First-principles data

We ran PBE0 on Sc2Ge2Se5 (space group P-3m1) and found that its theoretical direct band gap is 1.860 eV.
When rhombohedral HfLi<sub>2</sub>O<sub>6</sub>W (space group R3) (on the lattice of Li2TiWO6) is calculated with HSEsol, the theoretical direct band gap is 4.585 eV.
We ran PBE on GaN (space group P63/mmc) (remark: doubtful: the pseudopotential, basis or grid may have caused an error) and found that its theoretical direct band gap is 1.784 eV. In experiments on GaN (P63mc), the band gap is 3.34 eV.
When trigonal S<sub>3</sub>SeZn<sub>4</sub> (space group P3m1) (-1% uniaxial strain along [11-20]) is calculated with HSE06@PBE, the theoretical direct band gap is 2.682 eV.
When monoclinic CdHgS<sub>2</sub> (space group Cm) (+0.5% uniaxial strain along [100]) is calculated with HSE06@PBE, the theoretical direct band gap is 1.167 eV.
When trigonal CdO<sub>4</sub>Zn<sub>3</sub> (space group P3m1) is calculated with GW (G0W0 from PBEsol), the theoretical direct band gap is 0.945 eV. Experimentally, CdO4Zn3 (alloy, P63mc) has a band gap of 2.46 eV (film, near-band-edge luminescence).
We ran HSE06@PBE on tetragonal AlLiN<sub>4</sub>Si<sub>2</sub> (space group I-4) and found that its theoretical direct band gap is 4.958 eV.
When YInO3 (space group R3c) is calculated with LDA, the theoretical direct band gap is 2.711 eV.
We ran HSE06@PBE on AlB3N3P (space group Pmm2) and found that its theoretical direct band gap is 2.599 eV.
We ran PBEsol+D3(BJ) on a 2D slab of boron nitride and found that its theoretical direct band gap is 4.651 eV.
When Rb2PbGeO4 (space group C2) (on the lattice of Cs2PbGeO4) is calculated with PBE0@PBE, the theoretical direct band gap is 4.648 eV.
When tetragonal IKO<sub>4</sub> (space group I4<sub>1</sub>/a) is calculated with HSE06@PBE, the theoretical direct band gap is 4.113 eV.
We ran PBE+D3(BJ) on monoclinic Cd<sub>2</sub>HgMgTe<sub>4</sub> (space group Cm) and found that its theoretical direct band gap is 0.752 eV.
We ran r2SCAN+rVV10 on monoclinic CdO<sub>2</sub>Sn (space group P2<sub>1</sub>/m) (on the lattice of MgSnO2) and found that its theoretical direct band gap is 1.361 eV.
When Ca3ZnO4 (space group Pm-3m) is calculated with HSE06@PBE, the theoretical direct band gap is 2.724 eV.
When rock-salt scandium(III) nitride is calculated with vdW-DF2, the theoretical direct band gap is 1.057 eV. Experimentally, it has a smallest direct gap of 2.1 eV (rock-salt).
We ran PBEsol on willemite-II trisilicon tetranitride (space group I-43d) and found that its theoretical direct band gap is 4.004 eV. In the lab, Si3N4 (Fd-3m) shows a band gap of 4.85 eV (powder, soft X-ray emission and absorption).
We ran HSE06@PBE on rhombohedral caesium germanium bromide (+2.25% shear strain between [0001] and [11-20]) and found that its theoretical direct band gap is 0.960 eV.
We ran LDA on trigonal Hf<sub>2</sub>S<sub>3</sub>Se<sub>5</sub>Zr<sub>2</sub> (space group P3m1) (+3% biaxial strain in the (0001) plane) and found that its theoretical direct band gap is 0.876 eV.
When corundum-type indium sulphide is calculated with HSE06@PBE, the theoretical direct band gap is 1.703 eV. In experiments on In2S3 (β, I41/amd), the smallest direct gap is 2.03 eV (300 K, optical).
When cinnabar-type cadmium(II) telluride is calculated with r2SCAN0 (remark: doubtful: the step to a band edge, which was taken from another method's bands, may not hold here), the theoretical direct band gap is 1.812 eV. As measured, CdTe (F-43m) has a band gap of 1.45 eV (298 K).
When orthorhombic sodium metatantalate (space group Pnma) (at 6 GPa) is calculated with PBEsol, the theoretical direct band gap is 2.877 eV. When NaTaO3 (perovskite, Pnma) at ambient pressure is measured, the band gap is 4.0 eV (powder, solid-state synthesis at 850 °C).
When trigonal Mo<sub>3</sub>S<sub>4</sub>Se<sub>4</sub>W (space group P3m1) (+2% biaxial strain in the (0001) plane) is calculated with optB88-vdW, the theoretical direct band gap is 0.652 eV.
When monoclinic InN<sub>2</sub>Sc (space group Cm) (on the lattice of InGaN2) is calculated with PBEsol, the theoretical direct band gap is 2.017 eV.